Pr6Ti2O6S7 (P21/m): calculated and measured properties

Volume. Calculations give 18.68 Å³/atom with r²SCAN. Experiment gives 18.28 Å³/atom (153 K, diffraction).